DFT results

trigonal Ga2S2Se (#164), at 1 GPa by rVV10 => volume 22.9 Å³/atom
BaPbV2Se6 (P-6m2) by HSE => magnetic moment 0.20 μB/atom
orthorhombic Ti2MoN3 (#71), at 4 GPa by r²SCAN => longest distance from Ti to its first shell of neighbours 2.131 Å, change in volume -1.241 %
orthorhombic SrPbZr2O6 (#25) by GGA-PBE => lowest optical phonon at the zone centre (negative if imaginary) 48.83 cm⁻¹
tetragonal BaCaTi2O6 (#123), on the lattice of BaSrTi2O6 by GGA-PBEsol => theoretical smallest direct gap 2.013 eV
rhombohedral Cd2SSe (#166) by GGA-PBE => volume 22.3 Å³/atom
monoclinic GaB3P4 (#8) by GFN1-xTB (tight binding) => lowest optical phonon at the zone centre (negative if imaginary) 65.54 cm⁻¹
tetragonal MnCo6Pt (#123), +1.5% biaxial strain in the (100) plane by DFT-LDA => largest spin moment on one atom 1.335 μB
thortveitite-type Mg2As2O7 (C2/m) by GGA-PBE => density 3.792 g/cm³, mean distance to the nearest neighbour 1.780 Å, lattice constant a 6.641 Å, lattice constant b 8.685 Å, lattice constant c 4.845 Å, β of the conventional cell 103.4 ° [expt.: density = 4.004 g/cm³ (thortveitite type, X-ray density), a = 6.567, b = 8.524, c = 4.739 Å (X-ray diffraction, on the paper's own axes)]
Ba2ZrPbO6 (P4/mmm) by DFT-LDA => elastic constant C33 296.8 GPa, elastic constant C44 76.36 GPa, Poisson's ratio (Hill average) 0.264, longitudinal speed of sound in a polycrystal 5.998 km/s, transverse speed of sound in a polycrystal 3.396 km/s, elastic Debye temperature 457.8 K
monoclinic Pt3NiGe2Si2 (#6), -1.5% biaxial strain in the (001) plane by GGA-PBEsol => volume 14.5 Å³/atom
rhombohedral K2ClBr (#166), +2.25% biaxial strain in the (0001) plane, other dimensions held by GGA-PBE => theoretical band gap 4.59 eV
rutile GeO2, +2.4% biaxial strain in the (001) plane by GGA-PBEsol => energy relative to the unstrained cell 10.44 meV/atom, mean in-plane stress, positive in tension 7.402 GPa
monoclinic PdPtCo2O4 (#12) by vdW-DF-cx => density of states within about 0.2 eV of the Fermi level 0.182 states/eV per atom
LaZn5 (P6/mmm) by optB88-vdW => density of states within about 0.2 eV of the Fermi level 0.385 states/eV per atom
hexagonal Cd2AsI (#187), at 1 GPa by r²SCAN => change in volume -2.141 %
rhombohedral Ta4Nb3C7 (#166), -3% biaxial strain in the (0001) plane by GGA-PBEsol => density of states within about 0.4 eV of the Fermi level 0.324 states/eV per atom, energy relative to the unstrained cell 41.66 meV/atom, mean in-plane stress, positive in tension -20.79 GPa
zinc-blende NbN (#216) by GGA-PBE => density of states within about 0.2 eV of the Fermi level 0.699 states/eV per atom, mean Fermi velocity 3.758 10⁵ m/s
orthorhombic Nb2CSi (#59), at 3 GPa by GGA-PBE => volume 14.0 Å³/atom
orthorhombic FeNiB2 (#38), +1% uniaxial strain along [010] by vdW-DF-C09 => density of states within about 0.2 eV of the Fermi level 0.464 states/eV per atom, mean Fermi velocity 2.952 10⁵ m/s, spin polarisation near the Fermi level 4.12 %, largest spin moment on one atom 0.908 μB
tetragonal Hf2Zr3O10 (#139), -0.5% biaxial strain in the (001) plane by MACE-MPA-0 (machine-learned potential) => volume 11.1 Å³/atom
monoclinic Mg2CdZn3O6 (#8) by GGA-PBEsol => formation energy -1.81 eV/atom
trigonal Ge2PbC3 (#156), -2.25% uniaxial strain along [0001] by r²SCAN => lattice constant a 3.407 Å, lattice constant c 8.473 Å, density 7.574 g/cm³, mean distance to the nearest neighbour 1.905 Å, shortest distance from Ge to its first shell of neighbours 2.056 Å, longest distance from Ge to its first shell of neighbours 2.081 Å
tetragonal MnRu2Al (#139), -2% biaxial strain in the (001) plane by r2SCAN+rVV10 => density of states within about 0.4 eV of the Fermi level 0.436 states/eV per atom, largest spin moment on one atom 2.792 μB
trigonal Zn2STe (#156), +3.38% shear strain between [1-100] and [11-20] by GGA-PBE => mean distance to the nearest neighbour 2.453 Å, shortest distance from Zn to its first shell of neighbours 2.346 Å, longest distance from Zn to its first shell of neighbours 2.659 Å
monoclinic Cr2HfTiN4 (#10), +2.4% shear strain between [100] and [010] by TPSS (remark: doubtful) => magnetic moment 0.51 μB/atom
orthorhombic Ti2PdAu (#25), +1.5% uniaxial strain along [001] by GGA-PBE => density of states within about 0.2 eV of the Fermi level 1.121 states/eV per atom, mean Fermi velocity 2.657 10⁵ m/s, energy relative to the unstrained cell 1.901 meV/atom, uniaxial stress, positive in tension 2.470 GPa
rhombohedral GeZnO2 (#166) by r2SCAN+rVV10 => hole mass (harmonic mean over directions) 0.662 m_e
CuAu-ordered Ga2AsSb (#115) by r²SCAN => lattice constant a 4.175 Å, lattice constant c 5.902 Å, density 5.425 g/cm³, mean distance to the nearest neighbour 2.529 Å, shortest distance from Ga to its first shell of neighbours 2.499 Å, longest distance from Ga to its first shell of neighbours 2.616 Å
cubic LiCuZr4S8 (#216) by SevenNet-l3i5 (machine-learned potential) => lowest optical phonon at the zone centre (negative if imaginary) 60.88 cm⁻¹
monoclinic HfSi3O8 (#3), +1.5% biaxial strain in the (001) plane by DFT-LDA => electron effective mass 0.51 m_e
CuBiO2 (P3m1), at 4 GPa by PBE+D3 (remark: doubtful) => hole mass (harmonic mean over directions) 1.649 m_e